According to DFT (r2SCAN), Fe2GaV (Fm-3m) (-1.5% biaxial strain in the (001) plane) has a volumetric mass density of 8.657 g/cm^3, an average nearest-neighbor distance of 2.437 Å, a shortest center-to-vertex distance in the Ga coordination polyhedron of 2.437 Å, a longest Ga bond length in the first coordination shell of 2.437 Å and a (001) out-of-plane strain of 1.182 %. At the HSE06+D3 level, Cl6Li2Ti (#148) shows an average volume per atom of 21.7 A^3/atom. At the BEEF-vdW level, GaN3Sc2 (#12) shows a ΔEf of -1.21 eV atom⁻¹. According to hybrid DFT (HSE06), As2CuO2Y2Zn (#115) (biaxially strained by +0.8% in the (110) plane) has an average volume per atom of 17.1 A^3/atom. At the GFN1-xTB (tight binding) level, In6NP4As (R3) (-2% biaxial strain in the (0001) plane) shows a lowest optical phonon frequency at Γ (imaginary shown as negative) of 38.87 1/cm. According to DFT (r2SCAN), C4HfSi3 (#160) has a volumetric mass density of 5.532 g/cm^3, an average nearest-neighbor distance of 1.919 Å, a lattice parameter along the a axis of 3.181 Å, a lattice constant c of 31.95 Å and an average distance from the Hf site to its 4 nearest neighbors of 2.107 Å. According to hybrid DFT (HSE06), CuRu2 (#194) has an average volume per atom of 13.2 A^3/atom. According to GFN1-xTB (tight binding), Ge5Si (#156) has an average volume per atom of 23.9 A^3/atom. According to MACE-MPA-0 (machine-learned potential), AuLi3 (#221) has a ΔEf of -0.37 eV atom⁻¹. At the optB88-vdW level, GeH2Se (#8) shows an average volume per atom of 21.9 A^3/atom. At the hybrid DFT (HSE06) level, In2IrRh (#225) (remark: doubtful: it includes the strain energy of another functional's geometry) shows a ΔEf of -0.44 eV atom⁻¹. At the DFT (PBEsol) level, Br2Cl4Cs2InNa (#139) shows an average high-frequency dielectric constant of 3.114, a direction-averaged n(0) of 1.765 and a birefringence n∥ − n⊥ relative to the optic axis of 0.031. At the hybrid DFT (HSE06) level, BrCa2ClH2O2 (#156) (remark: without LO-TO splitting) shows an ω_max(Γ) of 3803 1/cm. According to DFT (r2SCAN), Br5Cs4Tl (#79) (biaxially strained by +1% in the (001) plane) has an energy relative to the unstrained structure of 0.915 meV per atom and a mean in-plane normal stress in the tension-positive convention of 0.307 GPa. At the MACE-MPA-0+D3(BJ) (machine-learned potential) level, Ga5In2N7 (#160) (remark: without LO-TO splitting) shows an ω_max(Γ) of 712 1/cm. According to DFT (r2SCAN), CdCu2S3SnTe (#8) has a volumetric mass density of 5.199 g/cm^3, an average nearest-neighbor distance of 2.395 Å, a lattice parameter along the a axis of 8.129 Å, a cell length b of 8.112 Å, a lattice constant c of 6.899 Å and a conventional-cell β of 125.2 °. According to HSE06+D3(BJ), CdI2-type HfSe2 (pressurized to 6 GPa) (remark: doubtful: the gap is so narrow that the bands may be crossed or inverted) has a theoretical band-gap energy of 0.10 eV. Measurements on HfSe2 (1T octahedral layered, P-3m1) at ambient pressure find a band gap of 1.13 eV. At the DFT (r2SCAN) level, BiLi2O6Ta (#146) (biaxially strained by +1.5% in the (0001) plane) shows a lowest optical phonon frequency at Γ (imaginary shown as negative) of 158.7 1/cm, an average high-frequency dielectric constant of 5.348, a direction-averaged n(0) of 2.312 and a birefringence n∥ − n⊥ relative to the optic axis of 0.062. At the DFT (PBEsol) level, AuInPd2 (#99) shows a density of states within about 0.2 eV of the Fermi energy of 0.358 states/eV per atom. According to rSCAN, Br6K2PTl (#148) (remark: doubtful: it includes the strain energy of another functional's geometry) has a ΔEf of -1.17 eV atom⁻¹. According to r²SCAN+rVV10, ordered Sn0.75Ge0.25Se (#6) (-0.75% uniaxial deformation along [010]) has a lattice parameter along the a axis of 4.606 Å, a cell length b of 4.012 Å, a lattice constant c of 11.41 Å, a volumetric mass density of 5.862 g/cm^3, an average nearest-neighbor distance of 2.677 Å and a shortest center-to-vertex distance in the Se coordination polyhedron of 2.547 Å. At the DFT-LDA level, ordered GeS0.5Te0.5 (#160) (pressurized to 6 GPa) shows a lowest optical phonon frequency at Γ (imaginary shown as negative) of -48.73 1/cm. According to TM, CoIr2Si6 (#164) has a density of states within about 0.2 eV of the Fermi energy of 0.329 states/eV per atom. According to MACE-MPA-0 (machine-learned potential), Sr2N2Cl (C2/c) (-2% biaxial strain in the (001) plane) (remark: without LO-TO splitting) has an ω_max(Γ) of 1279 1/cm. According to PET-MAD-S 1.6 (machine-learned potential), Ca2O4Sn (#55) (biaxially strained by -3% in the (001) plane) has an energy relative to the unstrained structure of 19.48 meV per atom and a mean in-plane normal stress in the tension-positive convention of -8.221 GPa. According to DFT (PBEsol), O7P2Sr2 (#12) has a harmonic mean of the directional hole effective masses of 2.675 m_0, a G_VRH of 25.52 GPa, a Young's modulus E in the Hill approximation of 69.35 GPa, a Voigt-Reuss-Hill Poisson ratio ν_VRH of 0.358 and a longitudinal wave velocity of the polycrystalline aggregate of 5.675 km s⁻¹. According to Stillinger-Weber (force field), CdHg3Se8Zn4 (#156) (remark: without LO-TO splitting) has an ω_max(Γ) of 321 1/cm. According to DFT (r2SCAN), InSiCN (P3m1) has an electron band mass of 0.23 m_0. At the DFT (PBEsol) level, AlF6Sr (#225) (biaxially strained by +3.6% in the (001) plane) (remark: without LO-TO splitting) shows an ω_max(Γ) of 595 1/cm. At the HISS level, C3GeSnV3 (#38) shows an average volume per atom of 14.3 A^3/atom. According to DFT (r2SCAN), Au2Si (Cmcm) has a volumetric mass density of 12.00 g/cm^3, an average nearest-neighbor distance of 2.410 Å, a lattice parameter along the a axis of 7.030 Å, a cell length b of 6.543 Å, a lattice constant c of 5.078 Å and a smallest separation between any gold atom and another atom of 2.410 Å. At the DFT (r2SCAN) level, Os3Ta (#221) shows a density of states within about 0.2 eV of the Fermi energy of 0.964 states/eV per atom, a mean magnitude of the group velocity on the Fermi surface of 4.989 10⁵ m/s, an isotropically averaged Drude plasma energy of 7.826 eV and a ρ × λ (directional average) of 5.486 10⁻¹⁶ Ω m².